We ran optB88-vdW on niobium monophosphide (I4_1md) (remark: without LO-TO splitting) and found that its highest-frequency Γ mode without LO–TO splitting is 384 cm^-1. As measured, NbP (I41md) has a highest zone-centre phonon of 389.2 cm⁻¹ (non-centrosymmetric body-centred tetragonal (NbAs type), single crystal, 300 K, polarized micro-Raman).